## Y₂GeI₂ in No. 166
HSE06 results
computed band gap: 0.57 eV

## Sr2YNbO6 in P21/c
HSE06 results
computed band gap: 4.94 eV
expt.: band gap = 3.9 eV (powder, diffuse reflectance)

## Cd₃O(OH)₄ in No. 164
HSE06 results
computed band gap: 2.43 eV

## Na₂SnP₄O₁₂ in No. 85
r2SCAN results
computed band gap: 4.76 eV